DFT results

crystal & symmetry & case & functional & remark & result & experiment \\
\hline
RbGeCl$_{3}$ & P2$_{1}$/m, No. 11 & - & PBEsol & - & volume 30.2 Å³ per atom & volume 30.86 Å³/atom (diffraction) \\
ordered In$_{0.5}$Ga$_{0.5}$Se$_{0.5}$Te$_{0.5}$ (100) & C2, No. 5 & 4.2-Å-thick slab & PBE & - & electron affinity 3.99 eV & - \\
NbVB$_{4}$ & Immm, No. 71 & - & PET-MAD-S 1.6 (machine-learned potential) & - & formation energy -0.75 eV per atom & - \\
α-Si$_{3}$N$_{4}$ & P31c, No. 159 & substitutional carbon on the nitrogen site (CN) (site 4 of 4), 1 of 16 replaced & LDA & - & net spin moment of the cell 1 μB; largest spin moment on one atom 0.344 μB & - \\
3R-GaSe & - & 2D form, 1 layer thick & rev-vdW-DF2 & - & ionization energy 6.00 eV & GaSe (phase not stated): ionisation energy 5.4 eV \\
ordered W$_{0.5}$Mo$_{0.5}$ & - & (001) slab, roughly 10 Å in thickness, a {211} face of the cubic parent, outermost tungsten substituted with vanadium & r²SCAN & - & density of states within about 0.2 eV of the Fermi level 0.814 states/eV per atom & - \\
2H-WTe$_{2}$ & - & 2D form, 2L & revPBE & - & electron effective mass 0.47 electron masses & - \\
AgCuSn & - & (001) slab, ca. 13 Å thick & r²SCAN+D3(BJ) & doubtful & density of states within about 0.2 eV of the Fermi level 0.325 states/eV per atom & - \\